r2SCAN meta-GGA predicts that ordered In0.5Al0.5P in P3m1 has an average volume per atom of 23 A^3/atom.
r2SCAN meta-GGA predicts that InSc3O6 in R3 has an average volume per atom of 12 A^3/atom.
DFT (PBEsol) gives vacancy-ordered double perovskite Cs2PtBr6(1 1 0) surface in Fm-3m (3.8 Å film) a CBM depth below vacuum of 4.4 eV.
r2SCAN meta-GGA predicts that ordered PdSi0.5Ge0.5(0 0 1) surface in P2_1 (10.7 Å film) has a mean density of states in a window of roughly ±0.2 eV centred on E_F of 0.269 states/eV per atom.
PBE+D3(BJ) gives an isolated sheet of Pt3SSe5 in P31m (3 layers) a cleavage energy E_cl of 0.7 J m⁻².
PBE+D3(BJ) gives an isolated sheet of Hg2PBr in R3m (3 layers) (remark: doubtful) a work function Φ of 5.2 eV.
DFT-LDA gives Li2SrGeS4 in I-42m a computed band gap of 1.8 eV. When it is measured, the band gap is 3.75 eV (powder, optical absorption edge).
r2SCAN meta-GGA gives TiGeSi(1 0 0) surface in Fdd2 (3.7 Å film) a surface formation energy of 1.6 J m⁻².
DFT (PBEsol) gives the (11-20) surface of Bh CoPt in P-6m2 (9.4 Å film) a net magnetic moment μ of 1.1 μB per atom.
DFT (PBEsol) predicts that AlIn2GaAsP3 in Cm has a ΔE_mix vs. P-42m AlIn2GaAs4 and P-42m AlIn2GaP4 of 4.958 meV per atom.
PBE+D3(BJ) predicts that ordered WSe0.25S1.75 in R3m has an average volume per atom of 18 A^3/atom.
PBE+D3(BJ) predicts that Mo3ReS8 in Pmm2 has a length of lattice vector a of 3.134 Å, a unit-cell parameter b of 12.05 Å and a c lattice constant of 5.452 Å.
MACE-MPA-0+D3(BJ) (machine-learned potential) predicts that Cd substituting for Ga in In3GaSe2S2 in P3m1 (under -3% of biaxial strain in the (0001) plane, 1 in 4) has an energy of substitution of 1.1 eV.
DFT (PBEsol) predicts that the (110) surface of TiMg in Pm-3m (11.8 Å film) has a work function Φ of 4.0 eV.
DFT (PBE) predicts that FeNi2(1 0 0) surface in I4/mmm (5.0 Å film) has an average nearest-neighbor distance of 2.417 Å, an extent of the slab's atomic coordinates along the surface normal of 3.579 Å and a shortest nearest-neighbor distance of 2.392 Å.
DFT (PBE) predicts that Al-site Si in Ag6AlBi in Pmm2 (1 in 4) has a mean density of states in a window of roughly ±0.4 eV centred on E_F of 0.287 states/eV per atom.
DFT (PBE) predicts that Ge-site Sb (next to 1 Ge and 3 Si) in GeSi2 in P1 (1 in 8) (remark: doubtful: it includes the strain energy of another functional's geometry) has an energy of substitution of 0.9 eV.
DFT (PBE) gives AgCd(11-20) surface in P-6m2 (6.0 Å film) a work function Φ of 4.1 eV.
DFT (PBE) predicts that MoN(1 0 1) surface in I4/mmm (11.0 Å film) has a surface formation energy of 1.9 J m⁻².
r2SCAN+rVV10 gives V substituting for W in WMoS4 in P-6m2 (1 in 4) (remark: doubtful) a computed largest eigenvalue gap in the neighborhood of the Fermi level of 0.533 eV. In the lab, undoped WMoS4 (alloy, P63/mmc) shows a band gap of 1.4 eV (photoluminescence at ambient conditions).
HSE06 hybrid DFT predicts that the (11-20) surface of Ga2AsSb in P3m1 (6.3 Å film) has a valence band maximum below the vacuum level of 5.4 eV.
DFT (PBEsol) predicts that ordered Ta0.5Nb0.5C(1 1 0) surface in P4/mmm (4.4 Å film) has a work function Φ of 3.4 eV.
DFT (PBEsol) gives a neutral Al vacancy (site 3 of 3) in GaAl5 in C2/m (36-atom cell) a mean density of states in a window of roughly ±0.4 eV centred on E_F of 0.401 states/eV per atom.
SCAN gives C-site N in rock-salt TaC in Fm-3m (1 in 16) a mean density of states in a window of roughly ±0.4 eV centred on E_F of 0.276 states/eV per atom.